Computed values

Zr3MoN5 (space group Cmcm, #63) / r²SCAN / maximum local magnetic moment: 1.17 μ_B / magnetization: 0.00 T / abs(P(EF)): 0.00 % / min(E_non-FM) − EFM: -173 meV per magnetic atom
Hf8MnB18 (space group R-3m, #166) / r²SCAN / maximum local magnetic moment: 3.56 μ_B / magnetization: 0.16 T / abs(P(EF)): 35 % / min(E_non-FM) − EFM: 52 meV per magnetic atom
Pr2CoO4 (space group Cmce) / r²SCAN+U (remark: 4f moments left out) / maximum local magnetic moment: 2.48 μ_B / magnetization: 0.00 T / min(E_non-FM) − EFM: -79 meV per magnetic atom
FeGaO3 (space group Cm, #8) / r²SCAN+U / maximum local magnetic moment: 3.97 μ_B / magnetization: 0.00 T / min(E_non-FM) − EFM: -151.7 meV per magnetic atom [experimental value: FeGaO3 (Pc2_1n, Pna21): ordered moment 4.5 μB (for Fe, Fe2 site); FeGaO3 (orthorhombic Pc2_1n, Pna21): saturation moment per atom 0.09 μB (ceramic, 5 K, vibrating sample magnetometry)]
Pt3RhO5 (space group Pm, #6) / r²SCAN (remark: the magnetic order is undecided) / maximum local magnetic moment: 0.65 μ_B / magnetization: 0.01 T / abs(P(EF)): 6 % / min(E_non-FM) − EFM: -6 meV per magnetic atom
Ni4N (space group Pm-3m, #221) / GGA-PBEsol / maximum local magnetic moment: 0.64 μ_B / magnetization: 0.32 T / abs(P(EF)): 40 % / min(E_non-FM) − EFM: 33 meV per magnetic atom
SnVO2 (space group Pnnm, #58) / r²SCAN+U+rVV10 (remark: the magnetic order is undecided) / maximum local magnetic moment: 1.58 μ_B / magnetization: 0.42 T / abs(P(EF)): 15 % / min(E_non-FM) − EFM: 1.7 meV per magnetic atom
Mn3WN4 (space group Pmn2_1, #31) / r²SCAN / maximum local magnetic moment: 3.74 μ_B / magnetization: 0.00 T / min(E_non-FM) − EFM: -276 meV per magnetic atom
MgOs2O6 (space group C2/m, #12) / r²SCAN / maximum local magnetic moment: 0.42 μ_B / magnetization: 0.00 T / min(E_non-FM) − EFM: -43.1 meV per magnetic atom
MnScN2 (space group P-4b2, #117) / r²SCAN / maximum local magnetic moment: 3.20 μ_B / magnetization: 0.00 T / abs(P(EF)): 0.00 % / min(E_non-FM) − EFM: -98.6 meV per magnetic atom
Cu2ZnNiO5 (space group C2/m) / r²SCAN+U / maximum local magnetic moment: 1.52 μ_B / magnetization: 0.26 T / abs(P(EF)): 100 %
Mg6Sc5Ti7S24 (space group P-3m1, #164) / r²SCAN / maximum local magnetic moment: 0.82 μ_B / magnetization: 0.00 T